Calculated properties

tetragonal MoSi2(001) surface, film thickness 3.9 Å / DFT (PBEsol) / vacuum work function 4.43 eV [expt.: MoSi2 (I4/mmm): work function 4.5 eV]
Ge2SiC (Pmm2), substitutional P impurity at the C site (P_C), doped with 6.25% phosphorus / DFT (r2SCAN) (remark: doubtful: the cells may differ in a second way, such as a distortion that only some of them made, so their differences needn't come from the stated change) / density of states within about 0.4 eV of the Fermi energy 0.094 states/eV per atom
tiemannite (HgSe), (110) surface, film thickness 8.7 Å / hybrid DFT (HSE06) / electron affinity χ 4.50 eV
In3GaGeTe5 (C2), substitutional As impurity at the Te site (As_Te) (site 5 of 5), 1 in every 15 substituted / DFT (r2SCAN) / density of states within about 0.4 eV of the Fermi energy 0.367 states/eV per atom
Hf2Zr3NbN6 (P3m1), Ta substituting for Zr (site 3 of 3), 11.1% Ta / DFT (PBEsol) / lattice parameter a 3.102 Å / c-axis lattice parameter 16.33 Å / doped-site bond distance d_avg, averaged over the 6 nearest neighbours 2.222 Å / change in cell volume per atom -0.692 %
Sn2Ge2Se3Te (Pm), 2D sheet, 2-layer / PBE0@PBE (remark: doubtful) / electron affinity χ 3.36 eV
low quartz (SiO2), (0001) surface, film thickness 5.5 Å / DFT (PBEsol) / theoretical lowest direct band-gap energy E_dir 3.579 eV [expt.: bulk SiO2 (P42/mnm): optical gap 8.75 eV (single crystal, 290 K, optical absorption threshold)]
titanium tantalum carbide (TiTaC2) (P4/mmm), (110) surface, film thickness 13.3 Å / DFT (PBE) / density of states within about 0.2 eV of the Fermi energy 0.312 states/eV per atom
RuCuAl4 intermetallic (I422), (100) surface, film thickness 5.9 Å / DFT (r2SCAN) / mean nearest-neighbour (NN) spacing 2.490 Å / height difference between the highest and lowest nuclei in the film 4.667 Å / minimum atomic pair distance r_min 2.467 Å
orthorhombic PtSi (Pnma), (001) surface, 14.8 Å film / DFT-LDA / density of states within about 0.2 eV of the Fermi energy 0.357 states/eV per atom
C54 TiSi2, neutral Si monovacancy (V_Si), 36-atom cell, Si-rich growth conditions / DFT (PBE) / energy of formation 2.44 eV
ordered AuCl0.5Br0.5 (I4_1md), neutral Cl-on-Br antisite (Cl_Br), 32-atom supercell at -2.4% equibiaxial strain parallel to (001), pure elements as reservoirs / PBEsol+D3(BJ) (remark: doubtful: it includes the strain energy of another functional's geometry) / energy of formation 0.06 eV
zinc nickel oxide (ZnNi3O4) (R-3m), neutral O monovacancy (V_O) (next to 4 Ni and 2 Zn), 32-atom supercell / DFT (PBEsol) / average outward relaxation of the first-neighbor shell around the defect -0.129 Å / largest displacement of a host atom 0.232 Å
lead cadmium telluride (PbCdTe2) (P6_3mc), 2D sheet, thickness 1 layer / hybrid DFT (HSE06) (remark: doubtful) / electron affinity χ 2.75 eV
ordered CdTe0.75S0.25 (P-43m) / PET-OMat-S (machine-learned potential) / G_VRH 13.09 GPa / modulus of elasticity (Hill average) 35.20 GPa / CdTe–CdS mixing energy (F-43m endmembers as reference) 23.34 meV per atom / Poisson's ratio (Voigt–Reuss–Hill average) 0.345 / longitudinal wave velocity of the polycrystalline aggregate 3.218 km/s / isotropic aggregate VS 1.565 km/s
Ta5Sb2As2 (C2/m) / DFT (PBEsol) / volume per atom 19.0 Å3/atom
titanium vanadium silicide (TiVSi4) (F222) / DFT-LDA / density of states within about 0.4 eV of the Fermi energy 0.369 states/eV per atom
L10 PdPt (P4/mmm), (110) surface, 9.7 Å film / DFT (PBEsol) / surface energy per unit area 2.12 J m⁻²
Ba3Ti2SnO9 (Cmm2), N substituting for O (next to 2 Sn), 11.1% N / TPSS / net spin magnetisation per cell 1 μB / maximum site-projected spin moment 0.544 μB
tin platinum sulfide (SnPtS4) (C2/m), 2D sheet, thickness 1 layer / DFT (PBE) / ionization potential (IP) 6.25 eV
LuLa intermetallic, (11-20)-cut slab, approximately 11 Å thick / DFT (PBE) / vacuum work function 2.86 eV
AlInN2 (R-3m), (11-20) surface, 6.1 Å film / rVV10 / vacuum work function 4.75 eV
Li3AlGa2S3Se3 (Cm) / DFT (PBEsol) / theoretical electronic band gap 0.73 eV
ThSiS (I4/mmm), substitutional Cl impurity at the S site (Cl_S), 1 in every 10 substituted / DFT (r2SCAN) / lattice parameter a 3.920 Å / c-axis lattice parameter 17.18 Å / doped-site bond distance d_avg, averaged over the 5 nearest neighbours 2.998 Å / change in cell volume per atom 0.181 %
LiCH3S3 (Pna2_1), neutral C monovacancy (V_C), 64-atom supercell, referenced to the pure elements / PBE+D3 (remark: doubtful: it includes the strain energy of another functional's geometry) / energy of formation -0.34 eV
InGa2AlP4 (Cm), (010) surface, 7.9 Å film / DFT (PBE) / mean nearest-neighbour (NN) spacing 2.380 Å / height difference between the highest and lowest nuclei in the film 6.652 Å / minimum atomic pair distance r_min 2.340 Å
B2 NiAl (Pm-3m) / optB86b-vdW / density of states within about 0.2 eV of the Fermi energy 0.407 states/eV per atom / Fermi velocity averaged over the Fermi surface 7.478 10⁵ m/s
In3Ga3AsP4Sb (Pm) / DFT (PBE) / volume per atom 25.5 Å3/atom
Al4GeO8 (C2/m), (001) surface, 22.8 Å film / AM05 / electron affinity χ 4.81 eV
ordered Ge0.5Si0.5O2 (C2) / DFT (PBE) / me* 0.66 m₀
ZrPCl (P3m1), substitutional O impurity at the Cl site (O_Cl), +2.4% (0001) epitaxial strain, dopant fraction 1/9 / optB88-vdW / maximum site-projected spin moment 0.142 μB
GaS, sheet / HSE06+D3(BJ) / theoretical max. energy gap near EF 3.329 eV / theoretical energy gap between occupied and unoccupied states 3.329 eV